First-principles data

Calculations on the (11-20) face of InGaPAs (space group R3m) (8.1 Å thick film) with PW91 yield a computed band-gap energy of 1.22 eV. In experiments on LaFeSi (P4/nmm), the work function is 3.2 eV (powder). With DFT-PBEsol, we obtain for the (100) face of LaFeSi (space group P4/nmm) (12.1 Å thick film) (remark: doubtful) a work function φ of 3.23 eV. Calculations on Te(Cl) in matlockite-type BaFCl (space group P4/nmm) (1-in-8 replacement) with HSEsol yield a computed widest band gap in the vicinity of the Fermi level of 3.477 eV, a computed electronic gap between occupied and empty levels of 1.280 eV, a total spin moment ms of the cell of 1 Bohr magnetons and a maximum site-projected spin moment of 0.468 Bohr magnetons. Calculations on the (100) face of ordered Cs0.5Rb0.5O (space group Imm2) (6.3 Å thick film) with SevenNet-0 (machine-learned potential) yield a surface energy of 0.32 J/m2. With SevenNet-l3i5+D3(BJ) (machine-learned potential), we obtain for the (11-20) face of CdInAlO4 (space group R3m) (8.4 Å thick film) a surface energy of 1.09 J/m2. Calculations on a sheet of PbF4 (space group I4/mmm) (3 layers) with HSE06@PBE yield an electron affinity (EA) of 8.14 eV. With PET-MAD-S 1.6 (machine-learned potential), we obtain for the (010) surface of TaNbAs2 (space group Imm2) (3.4 Å film) a surface energy of 1.81 J/m2. Calculations on La4N3H3 (space group P2/m) with PET-MAD-S 1.6 (machine-learned potential) yield an average volume per atom of 17.2 Å³ per atom. Calculations on the (0001) surface of α-Ga2O3 (space group R-3c) (9.1 Å film) with DFT-PBE yield an ionization potential of 6.84 eV. Calculations on Ga(Al) (5-fold site) in aluminum oxide (space group R3m) (1-in-14 replacement) with MACE-MPA-0 (machine-learned potential) yield a substitutional energy of 3.28 eV. Calculations on the (100) face of Pb3Cd2Te5 (space group C2/m) (6.4 Å thick film) with DFT-r2SCAN yield a computed band-gap energy of 0.27 eV. With DFT-PBE, we obtain for the (10-10) face of PtZnSn2 (space group P-3m1) (7.6 Å thick film) a mean density of states in a window of roughly ±0.2 eV centred on EF of 0.612 states/eV per atom. Calculations on Mn(Ti) (site 2 of 2) in Ti2HfCN2 (space group Imm2) (1-in-10 replacement) with DFT-PBEsol yield a mean density of states in a window of roughly ±0.4 eV centred on EF of 0.376 states/eV per atom, a spin polarisation of the electronic states near the Fermi level of 6.19 %, a total spin moment ms of the cell of 2.862 Bohr magnetons and a maximum site-projected spin moment of 2.571 Bohr magnetons. Experiment gives C (graphene monolayer, P63/mmc) a work function of 4.4 eV (monolayer, UPS). Calculations on a sheet of rhombohedral graphite (carbon) (1L) with DFT-r2SCAN (remark: doubtful) yield a work function φ of 4.30 eV. With DFT-PBEsol, we obtain for SnSi3Ge2N8 (space group Pm) an average distance from Si to its 4 nearest neighbors of 1.764 Å and an average distance from Sn to its 4 nearest neighbors of 1.980 Å. Calculations on MgCdZn4O6 (space group P3m1) with SevenNet-0 (machine-learned potential) (remark: doubtful: the cell and its end members may not have kept one structure) yield a ΔE_mix vs. P3m1 MgZn2O3 and P3m1 CdZn2O3 of 4.766 meV per atom.